{"compound": "trigonal Cr2InCl6", "space_group": "P-31m, trigonal", "system": "(11-20)-oriented surface, 12.4 Å slab", "method": "LDA", "remark": "doubtful: it includes the strain energy of another functional's geometry", "surface energy [J/m2]": 0.3}
{"compound": "trigonal Cd3Zn3SSe5", "space_group": "P3m1, trigonal", "system": "Vac_{Se} (q = 0) defect (site 2 of 5), pure-element reservoirs, 36-atom supercell", "method": "r²SCAN", "defect formation energy [eV]": 3.3}
{"compound": "orthorhombic BaRh3Ge2", "space_group": "Imma, orthorhombic", "system": "Vac_{Ge} (q = 0) defect, pure-element reservoirs, 36-atom supercell", "method": "HSE06", "remark": "doubtful: it includes the strain energy of another functional's geometry", "defect formation energy [eV]": 3.3}
{"compound": "enargite-type copper selenophosphate", "system": "Sc_{Cu} defect (site 1 of 2), 1/12 substitution", "method": "r²SCAN", "theoretical widest gap near the Fermi level [eV]": 0.601, "theoretical gap between filled and empty levels [eV]": 0.601, "experimental value": "undoped Cu3PSe4 (Pmn21): band gap 1.4 eV (powder, 295 K, diffuse reflectance)"}
{"compound": "tetragonal WPtNi", "space_group": "I4mm, tetragonal", "system": "(1 1 0)-oriented surface, 7.7 Å slab", "method": "vdW-DF-C09", "density of states within about 0.2 eV of the Fermi level [states/eV per atom]": 1.014}
{"compound": "monoclinic MgTi5Ni6", "space_group": "C2/m, monoclinic", "system": "Mg_{Ti} (q = 0) defect (site 3 of 3), pure-element reservoirs, 24-atom supercell", "method": "r2SCAN+rVV10", "remark": "doubtful: it includes the strain energy of another functional's geometry", "defect formation energy [eV]": -0.1}
{"compound": "trigonal CaTlSbCl6", "space_group": "P312, trigonal", "system": "(11-20)-oriented surface, 10.5 Å slab", "method": "GGA-PBEsol", "electron affinity [eV]": 3.8}
{"compound": "cubic WRh7", "space_group": "Fm-3m, cubic", "method": "GGA-PBEsol", "density of states within about 0.4 eV of the Fermi level [states/eV per atom]": 1.062}
{"compound": "hexagonal La2AsSb", "space_group": "P63/mmc, hexagonal", "system": "(11-20)-oriented surface, 6.6 Å slab", "method": "r²SCAN", "electron affinity [eV]": 3.3}
{"compound": "tetragonal La3Zn2", "space_group": "I4/mmm, tetragonal", "method": "GGA-PBEsol", "density of states within about 0.4 eV of the Fermi level [states/eV per atom]": 1.011}
{"compound": "trigonal ScAl2Si2", "space_group": "P-3m1, trigonal", "method": "HSE12", "theoretical band gap [eV]": 0.0}
{"compound": "monoclinic Hf4SnSe10", "space_group": "C2/m, monoclinic", "system": "Vac_{Se} (q = 0) defect (site 2 of 5), pure-element reservoirs, 30-atom supercell", "method": "rev-vdW-DF2", "remark": "doubtful: it includes the strain energy of another functional's geometry", "defect formation energy [eV]": 2.2}